DFT results

DFT (r2SCAN) gives V2OH2F2 (C2/c) (+3.6% shear strain between [010] and [001]) a largest atomic spin magnetic moment of 1.563 μ_B, a strain energy per atom of 3.003 meV per atom and a shear stress σ_s of 2.447 GPa.
rev-vdW-DF2 predicts that FeGaI6 (No. 8) (at 0.5 GPa) has a largest atomic spin magnetic moment of 3.456 μ_B.
MS0 predicts that CdCsF6NiRb (No. 216) (spins ferromagnetic) has a largest atomic spin magnetic moment of 1.780 μ_B.
DFT (LDA) gives BaFeSO6 (P312) a largest atomic spin magnetic moment of 1.634 μ_B.
HSE12s gives S7SeSn3V (No. 156) a largest atomic spin magnetic moment of 1.342 μ_B.
rVV10+U gives MoNiO4 (No. 63) (spins up-up-down-down) a largest atomic spin magnetic moment of 1.818 μ_B and a relative energy E_rel (ferromagnetic start = 0) of -1.694 meV per Ni atom. Experimentally, MoNiO4 (C2/m) has an ordered moment of 1.45 μB (for Ni, 1.5 K, neutron powder diffraction).
r2SCANh predicts that Cr2S2ClI (Pmm2) has a largest atomic spin magnetic moment of 3.101 μ_B.
PBEsol+D3(BJ) gives C10H6Br2CuI4N2 (No. 2) a largest atomic spin magnetic moment of 0.445 μ_B.
DFT (PBEsol) predicts that MgV2O5 (Cmcm) (at 6 GPa) (remark: doubtful: the result may have an error that comes from the set-up or the analysis) has a largest atomic spin magnetic moment of 0.666 μ_B.
r2SCAN0 gives CrSeSO8 (Cm) a largest atomic spin magnetic moment of 2.498 μ_B.
DFT (r2SCAN) gives C12H36Cl12O6S6Tc3 (No. 2) a largest atomic spin magnetic moment of 2.241 μ_B.
hybrid DFT (HSE06) predicts that La5O12V2 (No. 12) (spins alternating (110) planes) has a largest atomic spin magnetic moment of 0.749 μ_B.
WC gives AgFeO2 (No. 194) (spins up-up-down-down) a largest atomic spin magnetic moment of 0.987 μ_B and an energy referenced to the calculation started from parallel spins of 8.316 meV per Fe atom.
DFT (PBEsol) gives MnBeSe2 (I-42d) (remark: not the ground state) a largest atomic spin magnetic moment of 4.165 μ_B.
hybrid DFT (HSE06) gives CoSe8Ti4 (No. 12) a largest atomic spin magnetic moment of 2.302 μ_B.
DFT (PBEsol) gives F5FeK2 (No. 123) a largest atomic spin magnetic moment of 4.054 μ_B. Measurements on F5FeK2 (Pna21) find an ordered moment of 3 μB (for Fe, extrapolated to 0 K).